Calculated properties

compound & space group & system & expt. & functional & cell volume per atom [Å^3/atom] \\
\hline
MgCd2Hg3Te6 & P3m1 & - & - & r²SCAN & 35.1 \\
WMo & Cmm2 & - & - & EAM (force field) & 15.8 \\
orthorhombic Ge3Si3N8 & Imm2, orthorhombic & - & - & GGA-PBEsol & 9.3 \\
rhombohedral C3Si2 & R3m, rhombohedral & +1.5% biaxial strain in the (0001) plane & - & PET-OMAD-S (machine-learned potential) & 9.9 \\
trigonal GaBNP & P3m1, trigonal & at 2 GPa & - & vdW-DF-C09 & 12.6 \\
cubic CaHfO3 & - & - & - & GGA-PBEsol & 13.4 \\
monoclinic WV3SeTe7 & Pm, monoclinic & -0.5% biaxial strain in the (001) plane & - & rev-vdW-DF2 & 23.7 \\
wurtzite CdO & P6_3mc, hexagonal & +1% biaxial strain in the (11-20) plane & unstrained CdO (Fm-3m): volume = 12.94 Å³/atom (diffraction) & PET-OMat-S (machine-learned potential) & 17.2 \\
tetragonal CsAuI3 & I4/mmm, tetragonal & +1.2% biaxial strain in the (100) plane & unstrained CsAuI3 (I4/mmm): volume = 41.49 Å³/atom (297 K, diffraction) & GGA-PBE & 45.5 \\
hexagonal AlB2As3 & P-6m2, hexagonal & at 2 GPa & - & DFT-LDA & 16.5 \\
trigonal CdHgTe2 & P3m1, trigonal & -1% biaxial strain in the (0001) plane & - & DFT-LDA & 33.4 \\
orthorhombic Ge2ZrTiO6 & Pmm2, orthorhombic & at 12 GPa & - & GGA-PBEsol & 11.8 \\